Task: estimate the G0W0 from r2SCAN result for marcasite ruthenium diphosphide (r²SCAN-relaxed geometry).
Answer: calculated smallest valence-to-conduction band separation at the same k-point 1.38 eV

Task: estimate the B3LYP result for red bronze KMo3O9 (C2/m) (r2SCAN+U relaxed structure).
Answer: calculated smallest valence-to-conduction band separation at the same k-point 1.37 eV

Task: estimate the r2SCAN+D4 result for bismuthinite (bismuth sulfide) (Pnma).
Answer: calculated smallest valence-to-conduction band separation at the same k-point 1.70 eV
When Bi2S3 (Pnma) is measured, the smallest direct gap is 1.7 eV (electrodeposited film).

Q: What does PBE0 give for RbInS2 (C2/c) (geometry: r2SCAN-rVV10)?
A: The calculated smallest valence-to-conduction band separation at the same k-point is 3.96 eV.

Task: estimate the r2SCANh result for cadmium germanium phosphide chalcopyrite.
Answer: calculated smallest valence-to-conduction band separation at the same k-point 1.79 eV
Experiment gives CdGeP2 (I-42d) a band gap of 1.72 eV (chalcopyrite).

Q: What does r2SCAN, corrected for spin-orbit coupling give for BaCuTeF (P4/nmm)?
A: The calculated smallest valence-to-conduction band separation at the same k-point is 1.07 eV.
When it is measured, the band gap is 2.3 eV (298 K, bulk sample).

Task: estimate the HSE06+D3 result for Ba2YInTe5 (Cmc2_1).
Answer: calculated smallest valence-to-conduction band separation at the same k-point 1.39 eV
Measurements on it find a band gap of 1.36 eV (powder, diffuse reflectance).

Q: What does PBE0 give for TlSe-type thallium indium diselenide (geometry: r2SCAN-rVV10)?
A: The calculated smallest valence-to-conduction band separation at the same k-point is 1.71 eV.
When it is measured, the smallest direct gap is 1.36 eV (TlSe type, single crystal, forbidden direct transition, extrapolated to zero pressure, optical absorption).

Task: estimate the B3LYP result for K2PdSe10 (Pbam) (remark: it relaxed far from the starting structure).
Answer: calculated smallest valence-to-conduction band separation at the same k-point 2.41 eV

Task: estimate the HSE06+D3 result for matlockite-type bismuth oxyiodide.
Answer: calculated smallest valence-to-conduction band separation at the same k-point 2.60 eV
When it is measured, the smallest direct gap is 1.94 eV (298 K, optical absorption).

Task: estimate the CAM-B3LYP result for Zn2Mo3O8 (P6_3mc) (r2SCAN+U relaxed structure).
Answer: calculated smallest valence-to-conduction band separation at the same k-point 6.06 eV
Measurements on Zn2Mo3O8 (P63mc) find a smallest direct gap of 1.9 eV (single crystal, photoelectrochemical photocurrent spectrum).

Task: estimate the r2SCANh result for Lu2O3 (Ia-3).
Answer: calculated smallest valence-to-conduction band separation at the same k-point 5.05 eV
In experiments on Lu2O3 (Ia-3), the band gap is 5.8 eV (cubic).